According to DFT-LDA, hambergite (Be2(BO3)(OH)) has a cell volume per atom of 7.8 Å³/atom. Experimentally, Be2(BO3)(OH) (Pbca) has a volume of 8.26 Å³/atom (diffraction).

At the rVV10 level, Os (space group P63/mmc) shows a cell volume per atom of 14.7 Å³/atom. Experiment gives it a volume of 13.99 Å³/atom (diffraction).

According to BEEF-vdW, Sr2SnSe5 (space group P2_12_12, no. 18) has a unit-cell edge length a of 12.334 Å, a unit-cell parameter b of 16.976 Å and a unit-cell parameter c of 8.806 Å. When it is measured, a = 12.028, b = 16.541, c = 8.611 Å (293 K, diffraction, on the paper's own axes).

At the PBEsol, Reuss's bound at 300 K, on the crystal relaxed again in that level, A15 niobium-tin shows a bulk modulus B of 171 GPa. In the lab, it shows a bulk modulus of 165 GPa (A15, 35 K, adiabatic).

According to BEEF-vdW, hexagonal lanthanum bromide has a unit-cell edge length a of 8.151 Å and a unit-cell parameter c of 4.550 Å. In experiments on it, a = 7.97, c = 4.51 Å (Y(OH)3 type).

At the LAK level, D88 Zr5Si3 shows a formation energy of -0.83 eV per atom. In the lab, it shows a formation enthalpy of -614.2 kJ/mol (hexagonal).

At the revPBE level, hexagonal iron germanide shows a cell volume per atom of 14.7 Å³/atom. In experiments on FeGe (P213), the volume is 12.89 Å³/atom (diffraction).

According to AM05, cubic praseodymium dihydride has a cell volume per atom of 13.9 Å³/atom. In the lab, it shows a volume of 13.80 Å³/atom (diffraction).

At the r2SCAN+D4 level, BaMnO3 (space group P63mc) shows a cell volume per atom of 13.5 Å³/atom. When BaMnO3 (P63/mmc) is measured, the volume is 13.03 Å³/atom (diffraction).

At the DFT (r2SCAN) level, Ru2VSi (space group Fm-3m) shows a formation energy of -0.64 eV per atom.

According to PBE+D3, Nd10OSe14 (space group I4_1/acd, no. 142) has a unit-cell edge length a of 15.565 Å and a unit-cell parameter c of 20.586 Å. Measurements on it find a = 15.598, c = 20.629 Å (293 K, diffraction).

According to G0W0 from r2SCAN, AgBiP2S6 (space group P-1) (on the r2SCAN+rVV10 structure) has a calculated minimum direct band gap of 2.31 eV. In experiments on it, the band gap is 1.7 eV (powder, 295 K, diffuse reflectance).

According to PET-OMATPES (a learned potential that was trained on r2SCAN), at its own relaxed structure and not DFT's, tetragonal cesium superoxide has a cell volume per atom of 23.2 Å³/atom. As measured, it has a volume of 24.55 Å³/atom (diffraction).

According to HSEsol, Na2Ti6O13 (space group C2/m) has a formation energy of -3.11 eV per atom. Measurements on Na2Ti6O13 (C2/m) find a formation enthalpy of -6320 kJ/mol, or -3.12 eV/atom (powder, 298.15 K, hydrofluoric acid solution calorimetry).

According to hybrid DFT (HSE06), WOCl4 (space group I4) (remark: the highest of several in any direction) has a zone-center LO phonon frequency of 966 1/cm.

According to BEEF-vdW, B2 ScIr (space group Pm-3m) has a cell volume per atom of 16.9 Å³/atom. Experimentally, it has a volume of 16.48 Å³/atom (diffraction).

At the DFT (PBE) level, ZnTe (space group F-43m) shows a G (polycrystalline average) of 22.5 GPa, an isotropic modulus of elasticity E of 57.5 GPa, an isotropic Poisson ratio ν of 0.278, a C11 of 62.9 GPa, a C12 of 33.2 GPa and a C13 of 33.2 GPa. Experimentally, it has a shear modulus of 23.4 GPa, a Young's modulus of 61.3 GPa (bulk sample, nanoindentation), a Poisson's ratio of 0.3, a C11 of 71.3 GPa (300 K) and a C12 of 40.78 GPa (cubic, single crystal, 298 K).

According to HSE06+D3, c-boron phosphide has a G (polycrystalline average) of 182 GPa, an isotropic modulus of elasticity E of 409 GPa, an isotropic Poisson ratio ν of 0.125, a C11 of 378 GPa, a C12 of 83.7 GPa and a C13 of 83.7 GPa. In the lab, it shows a shear modulus of 136 GPa, a Young's modulus of 324 GPa, a Poisson's ratio of 0.19, a C11 of 315 GPa (293 K) and a C12 of 100 GPa (zincblende, 298 K, Brillouin scattering).

According to PBE+D3, wolframite-type magnesium tungstate has an optical dielectric constant of 4.37.

According to optB86b-vdW, CdCl2-type cobalt chloride (space group R-3m, no. 166) has a spin moment per Co atom of 2.48 μB. When it is measured, the ordered moment is 3.1 μB (rhombohedral, for Co, neutron diffraction).

At the AM05 level, siderite (iron carbonate) (space group R-3c, no. 167) shows a calculated bandgap energy of 0.00 eV.

According to SCAN, lithium nitride (space group P6/mmm, no. 191) has a calculated bandgap energy of 1.46 eV. Experimentally, it has a band gap of 2.18 eV (hexagonal alpha-Li3N, single crystal, optical measurement).

At the G0W0 from r2SCAN level, spinel cadmium indate (space group Fd-3m, no. 227) (on the r2SCAN structure) shows a calculated bandgap energy of 2.77 eV.

According to QSGW with the vertex, galena (lead sulfide) (on the r2SCAN+rVV10 structure) has a calculated bandgap energy of 0.98 eV. When it is measured, the band gap is 0.4 eV (298 K).

At the DFT-LDA level, Zn2Mo3O8 (space group P6_3mc, no. 186) shows a unit-cell edge length a of 5.701 Å and a unit-cell parameter c of 9.770 Å. As measured, it has a = 5.782, c = 9.934 Å (293 K, diffraction).

At the vdW-DF3-opt2 level, beryllium aluminate (space group Pnma, no. 62) shows a bulk modulus B of 222 GPa. Experimentally, it has a bulk modulus of 240 GPa (single crystal, aggregate average of measured single-crystal elastic constants).

At the r2SCANh level, Er2CdS4 spinel (remark: 4f levels left out) shows a calculated minimum direct band gap of 2.16 eV. As measured, Er2CdS4 (Fd-3m) has an optical gap of 1.8 eV (spinel, approximate, optical absorption).

At the LAK level, manganese orthosilicate olivine shows a longitudinal sound speed of 7.00 km/s, a S-wave velocity V_S of 3.59 km/s and a characteristic Debye temperature Θ of 523 K. When it is measured, the longitudinal speed of sound is 6.99 km/s (300 K, isotropic average, from elastic constants), the transverse speed of sound is 3.634 km/s (300 K, isotropic average, from elastic constants) and the Debye temperature is 535 K (300 K, from elastic constants, derived from measured elastic moduli at T).

At the DFT (r2SCAN) level, YCu2 (space group Imma) shows a formation energy of -0.25 eV per atom.

According to DFT (r2SCAN), Cs2AgBiBr6 (space group Fm-3m) has a cell volume per atom of 36.5 Å³/atom.

According to B3LYP, orthorhombic PdSe2 (space group Pbca) (remark: it relaxed far from the starting structure) has a highest Γ phonon frequency (with NAC) of 269 1/cm.

According to BEEF-vdW, alpha-gadolinium has a unit-cell edge length a of 3.646 Å and a unit-cell parameter c of 5.858 Å. In experiments on Gd (P63/mmc), a = 3.633, c = 5.779 Å (α (hcp, A3), 293 K).